Simulation summary

crystal; symmetry; case; functional; calculated VBM–CBM gap [eV]; experiment
Sn₂Cd₃S₃Se₂; R3m, #160; -; hybrid DFT (HSE06); 0.96; -
In2B2Al3As7; R3m; -; DFT-LDA; 0.00; -
RuO₄ (ruthenium tetroxide); C2/c, #15; (001)-plane biaxial strain: +2%; HSE06+D3; 3.92; -
VCoGe₂; P4/nmm, #129; -; HSEsol; 0.00; -
ZnAl2HfN4; Pm; -; HSE06@PBE; 3.77; -
Sn₅STe₄; R3̄m, #166; (101̄0)-plane biaxial strain: +1%; GAM; 0.35; -
Ca₂ScTaO₆; Fm3̄m, #225; -; QSGW; 6.30; -
Li₂RuO₃ (lithium ruthenate); C2/m, #12; C2 ordered phase, 50% dissimilar pairs; DFT (PBEsol); 0.00; Li2RuO3 (monoclinic dimerized honeycomb (valence bond crystal), P21/m): band gap = 0.11 eV (single crystal, 300 K, infrared reflectance with Tauc-Lorentz fit)